According to PBEsol, Cd₃MgS₄ [Cmmm] has an atomic volume of 19.2 Å3/atom.
At the PET-OMAD-S (machine-learned potential) level, CaAl₂HfO₆ [P4/mmm] shows an atomic volume of 9.7 Å3/atom.
According to GFN1-xTB (tight binding), hexagonal close-packed Pt (remark: doubtful: it relaxed to a cell whose proportions differ from the given one's by over 8%) has an atomic volume of 17.7 Å3/atom. Experimentally, Pt (Fm-3m) has a volume of 15.09 Å³/atom (diffraction).
According to PBE, Cu₂CoSnSe₄ [C2] has an atomic volume of 23.2 Å3/atom. Experiment gives Cu2CoSnSe4 (I-42m) a volume of 22.72 Å³/atom (diffraction).
At the PET-OMat-S+D3(BJ) (machine-learned potential) level, InGaAs₂ [Cm] (+2.4% uniaxial deformation along [010]) shows an atomic volume of 25.9 Å3/atom.
According to Stillinger-Weber (force field), Hg₄Te₃Se [P4̄3m] has an atomic volume of 32.2 Å3/atom.
According to PBEsol, alpha-Si₃N₄ (biaxial ε∥ = -1.5%, (101̄0) plane) has an atomic volume of 10.3 Å3/atom. As measured, unstrained Si3N4 (P31c) has a volume of 10.49 Å³/atom (diffraction).
At the PBEsol level, LaPb₂TaO₆ [C2/m] (biaxial ε∥ = -3%, (001) plane) shows an atomic volume of 14.9 Å3/atom.
According to PBE+U, HfSiO₄ [F4̄3m] has an atomic volume of 23.5 Å3/atom. When HfSiO4 (I41/amd) is measured, the volume is 10.73 Å³/atom (diffraction).
At the PBE level, TaNbWC3 [P3m1] (-1.5% biaxial strain in the (0001) plane) shows an atomic volume of 10.8 Å3/atom.
At the PBE level, AlBN₂ [P3m1] (biaxial ε∥ = -2.4%, (0001) plane) shows an atomic volume of 8.1 Å3/atom.
According to revTPSS, Hg₂SeTe [P4̄m2] (-3% uniaxial deformation along [001]) has an atomic volume of 32.6 Å3/atom.
At the PBEsol level, K₂CdZnAs₂ [P6̄m2] shows an atomic volume of 27.8 Å3/atom.
According to PBE, RuPdZnPb [P4mm] (-1.6% biaxial strain in the (001) plane) has an atomic volume of 17.0 Å3/atom.
At the r2SCAN level, Pm [Fm3̄m] shows an atomic volume of 34.5 Å3/atom.
According to PET-MAD-S 1.6 (machine-learned potential), HgZnSeTe [R3m] (biaxial ε∥ = -3%, (101̄0) plane) has an atomic volume of 28.0 Å3/atom.